DFT results

B2 MgAg (Pm-3m), under an applied pressure of 6 GPa
functional: vdW-DF-C09
density of states within about 0.2 eV of the Fermi level: 0.260 states/eV per atom
mean Fermi velocity: 13.61 10⁵ m/s

Mg2Co3Ni3C2 (P-4m2), +1.5% (001) biaxial strain
functional: LDA
theoretical band gap: 0.00 eV

Li8SnO6 (R-3)
functional: PBE
volume: 9.0 Å³ per atom
observed: volume = 8.77 Å³/atom (diffraction)

Mn3SnN (Pm-3m)
functional: PBE
density of states within about 0.2 eV of the Fermi level: 0.829 states/eV per atom
spin polarisation near the Fermi level: 5.64 %
largest spin moment on one atom: 1.045 μB
observed: Mn3SnN (T1 tetragonal (c/a > 1)): ordered moment = 3.5 μB (for Mn, Mn(III) site, approximate, preliminary data, neutron diffraction)